Benchmark for CrPO4 (Imma)

Volume: calculated: r²SCAN 11.82 Å³/atom; r²SCAN+U 11.86 Å³/atom; r²SCAN+U+rVV10 11.75 Å³/atom | measured: 11.74 Å³/atom (diffraction)